DFT results

compound	space group	case	theory	remark	result	observed
ZrTi3N4	R-3m	+1.6% biaxial strain in the (0001) plane, other dimensions held	MACE-MPA-0 (machine-learned potential)	-	energy relative to the unstrained cell 9.255 meV/atom; mean in-plane stress, positive in tension 8.729 GPa	-
trigonal GaInSc2O6	P-3m1, trigonal	[0001] axis strained uniaxially by +1.5%	DFT-PBE	without LO-TO splitting	highest zone-center phonon 632 cm⁻¹	-
monoclinic MnMo3N4	P2/m, monoclinic	-	SevenNet-0 (machine-learned potential)	without LO-TO splitting	highest zone-center phonon 603 cm⁻¹	-
rhombohedral ordered HgSe0.25Te0.75	R3m, rhombohedral	-	DFT-PBE	-	lattice constant a 4.648 Å; lattice constant c 45.46 Å; density 7.405 g/cm³; mean distance to the nearest neighbour 2.819 Å; shortest distance from Te to its first shell of neighbours 2.867 Å; longest distance from Te to its first shell of neighbours 2.893 Å	-
trigonal SnMnNSb	P3m1, trigonal	-	DFT-PBEsol	-	volume 20.1 Å³ per atom	-
B2 nickel monoaluminide	Pm-3m, cubic	under biaxial strain of +0.75% in the (111) plane	DFT (LDA)	-	density of states within about 0.2 eV of the Fermi level 0.401 states/eV per atom; mean Fermi velocity 7.162 10⁵ m/s; energy relative to the unstrained cell 1.722 meV/atom; mean in-plane stress, positive in tension 3.071 GPa	-
6H-zinc sulfide	-	starting from P63mc structure 2	r2SCAN+D3(BJ)	-	formation energy -1.03 eV per atom	ZnS (β, F-43m): formation enthalpy = -203 kJ/mol, or -1.05 eV/atom
hexagonal boron arsenide (BAs)	P63/mmc, hexagonal	-	rev-vdW-DF2	-	volume 18.2 Å³ per atom	BAs (F-43m): volume = 13.63 Å³/atom (diffraction)